DFT results

Formula & Symmetry & Case & Theory & Remark & Result & expt. \\
\hline
NaNCO & R3m, #160 & (112̄0) surface plane, film 5.2 angstroms in thickness & DFT-PBE & doubtful: it includes the strain energy of another functional's geometry & surface energy 0.28 J/m² & - \\
WMnAs & P4/nmm & (100) surface, 5.7 Å film & MACE-MPA-0 (machine-learned potential) & - & surface energy 1.47 J/m² & - \\
ordered InAs₀.₇₅P₀.₂₅ & P4̄3m, #215 & substitutional Si on the P site, substitution level 1/4 & DFT-PBE & - & lattice constant a 6.142 Å; mean distance from the doped site to its 4 nearest neighbours 2.607 Å; change in volume per atom 0.401 % & - \\
sinoite (disilicon dinitride oxide) & - & substitutional B on the Si site, substitution level 1/12 & DFT-PBEsol & - & net spin moment of the cell 0.927 μB; largest spin moment on one atom 0.100 μB & - \\
Cd2PI & R3m & - & PET-MAD-S 1.6 (machine-learned potential) & - & lowest optical phonon at the zone centre (negative if imaginary) 34.10 cm⁻¹ & - \\
Pd (palladium) & - & substitutional Cu atom, doped with 6.25% copper & DFT (r2SCAN) & - & lattice constant a 3.897 Å; mean distance from the doped site to its 12 nearest neighbours 2.734 Å; change in volume per atom -1.291 % & - \\
ilmenite-type ZnGeO3 & R-3 & Si substituting for Ge, 1 in 8 & MACE-MPA-0+D3(BJ) (machine-learned potential) & - & substitution energy -2.80 eV & - \\
TiPBr & P3m1, #156 & - & r2SCAN+D3(BJ) & - & lattice constant a 3.534 Å; lattice constant c 6.058 Å & - \\
6H-zinc monosulfide & P6₃mc, #186 & (101̄0) surface plane, film 4.4 angstroms in thickness & HSE06@PBE & - & theoretical smallest direct gap 1.797 eV & bulk ZnS (6H, P63mc): band gap = 3.84 eV \\
Li₄H₈O₄IBr₂Cl & Pm, #6 & - & DFT-PBEsol & - & volume 12.5 Å³ per atom & - \\
C14 HfAl₂ & P6₃/mmc, #194 & (101̄0) surface plane, film 4.5 angstroms in thickness & DFT-PBEsol & - & density of states within about 0.2 eV of the Fermi level 0.858 states/eV per atom & - \\
Mg₃Ni₁₈Pt₂B₆ & Immm, #71 & two solute atoms near each other & DFT (r2SCAN) & doubtful & density of states within about 0.4 eV of the Fermi level 0.684 states/eV per atom & - \\
ordered GaAs₀.₈Sb₀.₂ & R3m, #160 & - & PET-MAD-S 1.6+D3(BJ) (machine-learned potential) & - & bulk modulus 62 GPa & - \\
WZ indium monophosphide & - & - & HSE06@PBE & - & theoretical smallest direct gap 1.605 eV & InP (P63mc): band gap = 1.42 eV (nanostructure, 300 K, photoluminescence) \\
WSTe & R3m & sheet, 4 layers & PBE+D3(BJ) & doubtful & work function 5.73 eV & - \\
2H-molybdenum(IV) telluride & P6₃/mmc, #194 & nanosheet, layer count 3 & DFT (LDA) & - & hole mass (harmonic mean over directions) 2.158 m_e & - \\
Mo2S3Se & P-6m2 & - & HSE06@PBE & - & theoretical widest gap near the Fermi level 1.374 eV; theoretical gap between filled and empty levels 1.374 eV & Mo2S3Se (alloy, P63/mmc): optical gap = 1.79 eV (1 layer, photoluminescence) \\
monoclinic ZrO2 & P21/c & neutral H interstitial, 24-atom cell & DFT-PBE & - & largest shift of a host atom 0.303 Å & - \\
Sb₂Se₃ (diantimony triselenide) & Pnma, #62 & - & PBE+D3(BJ) & - & volume 26.4 Å³ per atom & volume = 27.09 Å³/atom (diffraction) \\
ordered PbTe₀.₂₅Se₀.₇₅ & - & nanosheet & DFT (r2SCAN) & doubtful & electron affinity 3.22 eV & - \\
β-TaNO & P2₁/c, #14 & - & MACE-MPA-0 (machine-learned potential) & - & volume 10.9 Å³ per atom & volume = 10.76 Å³/atom (diffraction) \\
W4GeSi7 & Amm2 & Ni substituting for Si (site 1 of 5), 1 in 21 & DFT-PBEsol & - & substitution energy 1.28 eV & - \\
H-phase Ti₂AlC & - & - & DFT-PBEsol & - & density of states within about 0.4 eV of the Fermi level 0.391 states/eV per atom & - \\
AlInTeSe & - & sheet & hybrid DFT (HSE06) & doubtful: it includes the strain energy of another functional's geometry & energy of mixing from In2TeSe and Al2TeSe as such sheets -1.065 meV/atom & - \\